Simulation summary

- C14H12CdN8S2 (space group P-1): r2SCAN+rVV10 V/N 11.3 Å³/atom [expt.: volume 12.01 Å³/atom (296 K, diffraction)]
- La4AlSi3 (space group Pmm2): r²SCAN V/N 26.9 Å³/atom